According to rev-vdW-DF2, caesium silver bismuth chloride double perovskite (Fm-3m) has a bulk modulus K of 29 GPa.
At the revTPSS level, rock-salt chromium(III) nitride (Fm-3m) shows a formation energy per atom of -0.60 eV atom⁻¹. As measured, it has a formation enthalpy of -28.3 kcal/mol (298 K).
At the revPBE+D3 level, sillenite Bi12TiO20 shows a modulus of elasticity in shear (isotropic) of 34.0 GPa, an E (polycrystalline average) of 85.7 GPa, an isotropic Poisson's ratio of 0.262, an elastic constant C11 of 126 GPa, an elastic constant C12 of 26.9 GPa and an elastic constant C13 of 26.9 GPa. Experiment gives Bi12TiO20 (I23) a C11 of 112 GPa (295 K, piezoelectric resonance) and a C12 of 26 GPa (295 K, piezoelectric resonance).
At the DFT-r2SCAN level, rock-salt sodium bromide (Fm-3m) shows a modulus of elasticity in shear (isotropic) of 13.6 GPa, an E (polycrystalline average) of 34.0 GPa, an isotropic Poisson's ratio of 0.246, an elastic constant C11 of 48.1 GPa, an elastic constant C12 of 9.4 GPa and an elastic constant C13 of 9.4 GPa. Experiment gives it a shear modulus of 11 GPa (cubic, 293 K, polycrystal average from single-crystal data), a Young's modulus of 29 GPa, a Poisson's ratio of 0.254 (rock salt, 300 K, Hill average of single-crystal elastic constants, ultrasonic pulse), a C11 of 40.2 GPa (single crystal, 298 K) and a C12 of 9.95 GPa (single crystal, 240 K).